Computed values

Within GGA-PBEsol, neutral antisite W on the Al sublattice (WAl) in Nb2WAlC2 (space group P63mc) (48-atom cell, from the pure elements) is found to have a formation energy of 1.95 eV.
Within r²SCAN, NbVAs2Te2 (space group C2/c) is found to have a computed band gap of 0.00 eV.
Within BEEF-vdW, a neutral Se-site vacancy (VSe) (site 4 of 4) in ordered PtS0.25SeTe0.75 (space group Cm) (24-atom cell, from the pure elements) (remark: doubtful: it includes the strain energy of another functional's geometry) is found to have a formation energy of 1.22 eV.
Within r2SCAN+rVV10, Zr substituting for V in CsVN2 (space group Fd-3m) (1 in 8) is found to have a substitution energy of 0.71 eV.
The (010) surface plane of Mg5Rh6Bi (space group Cmmm) (19.8 Å film) was studied in N12 (remark: doubtful: it includes the strain energy of another functional's geometry), where its surface energy equals 1.81 J/m2.
Ag3In (space group I4/mmm) was studied in LDA (remark: doubtful: the k-mesh, or the interpolation on it, may be too coarse), where its density of states within about 0.4 eV of the Fermi level equals 0.303 states/eV per atom.
TiIn3 (space group I4/mmm) was studied in GGA-PBEsol, where its bulk modulus equals 84 GPa.
In7GaSe8 (space group Cm) was studied in LDA (remark: doubtful: it includes the strain energy of another functional's geometry), where its formation energy equals -0.49 eV/atom.
Within r2SCAN+rVV10, the (11-20) surface plane of AuCoS2 (space group P63/mmc) (8.3 Å film) is found to have an ionization energy of 5.72 eV.
Within PET-MAD-S 1.6 (machine-learned potential), the (110) surface plane of Pb4GeTe5 (space group I4) (14.2 Å film) is found to have a surface energy of 0.27 J/m2.
Ba2Ca7 (space group P-31m) was studied in r2SCAN+D3(BJ), where its density of states within about 0.2 eV of the Fermi level equals 1.260 states/eV per atom.
MgPd8 (space group I4/mmm) was studied in r2SCAN+SOC (remark: doubtful: it includes the strain energy of another functional's geometry), where its formation energy equals -0.23 eV/atom.
Within MACE-MPA-0 (machine-learned potential), the (11-20) surface plane of BeHgZn2S4 (space group R3m) (3.8 Å film) is found to have a surface energy of 0.20 J/m2.
Within WC, bcc In is found to have a density of states within about 0.4 eV of the Fermi level of 0.493 states/eV per atom.
The (001) surface plane of α-Mg2C3 (7.4 Å film) was studied in AM05 (remark: doubtful: it includes the strain energy of another functional's geometry), where its surface energy equals 1.13 J/m2.
Within r²SCAN, the (010) surface plane of Pb3SnS4 (space group C2/m) (4.1 Å film) is found to have a surface energy of 0.17 J/m2.
The (0001) surface plane of NiCu2 (space group P-3m1) (12.2 Å film) was studied in HSE12s, where its computed band gap equals 0.00 eV.
The (110) surface plane of CaY2Ru (space group P4/mmm) (12.0 Å film) was studied in GGA-PBEsol (remark: doubtful), where its density of states within about 0.2 eV of the Fermi level equals 0.915 states/eV per atom.
Mg2RhSn (space group P63/mmc) was studied in BEEF-vdW (remark: doubtful), where its density of states within about 0.4 eV of the Fermi level equals 0.375 states/eV per atom.
Within r²SCAN, the (11-20) surface plane of PtNi3 (space group R-3m) (6.5 Å film) is found to have a work function of 4.65 eV.
Within r²SCAN, the (010) surface plane of Pt4Pd3 (space group Immm) (5.9 Å film) is found to have a density of states within about 0.2 eV of the Fermi level of 1.877 states/eV per atom.
KTe3O6F (space group R-3) was studied in r²SCAN, where its lattice constant a equals 9.462 Å and its lattice constant c equals 14.11 Å. In the lab, it shows a = 9.486, c = 13.774 Å (diffraction).
The (11-20) surface of Mg4Ir2GeSi (space group P-6m2) (6.3 Å film) was studied in r2SCAN+SOC (remark: doubtful: it includes the strain energy of another functional's geometry), where its surface energy equals 1.37 J/m2.
Within GGA-PBEsol, the (11-20) surface of Zr2PtPdGa2 (space group P-6m2) (4.5 Å film) is found to have a surface energy of 1.84 J/m2.
A neutral Ag-site vacancy (VAg) in Hf2ZrAgN (space group P4/mmm) (30-atom cell) was studied in HSE, where its density of states within about 0.4 eV of the Fermi level equals 0.587 states/eV per atom.
Ta substituting for W in HfW2O8 (space group P-3m1) (1 in 6) was studied in r²SCAN, where its net spin moment of the cell equals 1 μB and its largest spin moment on one atom equals 0.592 μB.
The (101) surface plane of Ag2In2Sn (space group P4/mbm) (6.1 Å film) was studied in HSE, where its computed band gap equals 0.00 eV.
Within HSE, a neutral Sr-site vacancy (VSr) (next to 6 Te) in Sr4SbTe3 (space group Pm-3m) (32-atom cell, from the pure elements) (remark: doubtful: it includes the strain energy of another functional's geometry) is found to have a formation energy of 6.43 eV.
Within r²SCAN, a Ga-for-Ge substitution (GaGe) in Nb4GeC2Sb (space group P-6m2) (1 in 4) is found to have a density of states within about 0.4 eV of the Fermi level of 0.445 states/eV per atom.
Within r²SCAN, LaRhP (space group P63/mmc) is found to have a volume of 20.6 Å³/atom.
Ti4AlN3 MAX phase was studied in PBEsol+DMFT, where its largest lasting moment of a d shell in the paramagnet equals 0.070 μB and its largest instantaneous moment of a d shell equals 1.537 μB.
Within HSEsol, the (100) surface of WZnAl2 (space group I-4m2) (7.4 Å film) is found to have a computed band gap of 0.00 eV.